CdHgSeTe (space group Pmm2, no. 25)
functional: PET-OMat-S (machine-learned potential)
cell volume per atom: 33.5 Å³ per atom

tetragonal lead(II) titanate (space group P4mm, no. 99), -0.8% uniaxial strain along [110]
functional: HSEsol
computed E_gap: 2.86 eV

MnN (space group I4/mmm)
functional: PW91
DOS near E_F (about ±0.4 eV): 0.508 states/eV per atom
largest local magnetic moment (spin contribution): 2.872 μ_B
expt.: MnN (theta-MnN, tetragonally distorted NaCl type, I4/mmm): ordered moment 3.3 μB (for Mn, 300 K, neutron powder diffraction)

Pt2Pd2GeSi3 (space group Pm), -1.5% uniaxial strain along [010]
functional: SevenNet-l3i5 (machine-learned potential)
energy relative to the unstrained structure: 0.613 meV/atom
uniaxial normal stress (compression negative): -0.821 GPa

Cd₆S₃SeTe₂ (space group P3m1, no. 156)
functional: Stillinger-Weber (force field)
cell volume per atom: 28.1 Å³ per atom

GeBi₂Se₂Te₂ (space group I4̄m2, no. 119)
functional: LDA
cell volume per atom: 28.6 Å³ per atom

In₃GaAl₂N₆ (space group P3m1, no. 156), +1.6% uniaxial strain along [11-20], other dimensions held
functional: PBE
⟨d_NN⟩: 2.003 Å
shortest center-to-vertex distance in the Ga coordination polyhedron: 1.957 Å
longest Ga bond length in the first coordination shell: 2.051 Å

ScGa₂Al₃N₆ (space group P3m1, no. 156)
functional: LDA
hole effective mass m_h* harmonically averaged over directions: 0.896 m_e

Ge2CSe6 (space group C222)
functional: PBEsol
cell volume per atom: 29.4 Å³ per atom

Zr₂GeSiO₈ (space group Cmm2, no. 35)
functional: PBE
cell volume per atom: 11.0 Å³ per atom

PAsO₄ (space group Cmcm, no. 63)
functional: PBE
formation energy per atom: -1.58 eV per atom

CrTiNbN₃ (space group P3̄m1, no. 164), P-3m1 order with 33% unlike pairs
functional: PBEsol
ρ: 6.900 g/cm3
⟨d_NN⟩: 2.088 Å
cell length a: 3.003 Å
unit cell dimension c: 14.46 Å

TiMoCN (space group P3m1)
functional: SCAN
computed E_gap: 0.00 eV

t-tellurium
functional: r²SCAN
cell volume per atom: 35.7 Å³ per atom
expt.: volume 34.00 Å³/atom (diffraction)

MnFe₂Ni₉ (space group Cmmm, no. 65)
functional: BLYP
DOS near E_F (about ±0.4 eV): 0.763 states/eV per atom
DOS spin polarization near E_F: -39.59 %
largest local magnetic moment (spin contribution): 3.125 μ_B

SnReS₂Se₂ (space group P3m1, no. 156)
functional: PW91
remark: doubtful: it includes the strain energy of another functional's geometry
formation energy per atom: -0.05 eV per atom

LuMn₂AlAs (space group I4mm, no. 107)
functional: PBEsol
ρ: 8.135 g/cm3
⟨d_NN⟩: 2.510 Å
cell length a: 3.851 Å
unit cell dimension c: 10.64 Å
average distance from the Lu site to its 16 nearest neighbors: 3.139 Å

SnMoTe₄ (space group P6̄m2, no. 187)
functional: rev-vdW-DF2
ρ: 7.171 g/cm3
⟨d_NN⟩: 2.917 Å
cell length a: 3.609 Å
unit cell dimension c: 14.88 Å
average distance from the Te site to its 3 nearest neighbors: 2.917 Å

B₂AsSb (space group P3m1, no. 156)
functional: GW (G0W0@PBEsol)
computed minimum direct energy gap: 1.666 eV

TaNbC₂ (space group R3̄m, no. 166)
functional: LDA
cell volume per atom: 10.7 Å³ per atom

rhombohedral BiAlO3 (space group R3c)
functional: LDA
formation energy per atom: -2.29 eV per atom

MgZn₃O₄ (space group Pmm2, no. 25), -1.6% uniaxial strain along [100]
functional: r²SCAN
remark: doubtful
hole effective mass m_h* harmonically averaged over directions: 0.732 m_e

Hf₃Si₃N₈ (space group P6̄, no. 174)
functional: MACE-MPA-0 (machine-learned potential)
Hill shear modulus: 18.65 GPa
aggregate Young's modulus Y (VRH): 53.58 GPa
elastic modulus C11: 166.4 GPa
elastic modulus C12: 155.9 GPa
elastic modulus C13: 91.60 GPa
elastic modulus C33: 251.4 GPa

RhCo (space group P3m1, no. 156)
functional: PBEsol
cell volume per atom: 12.2 Å³ per atom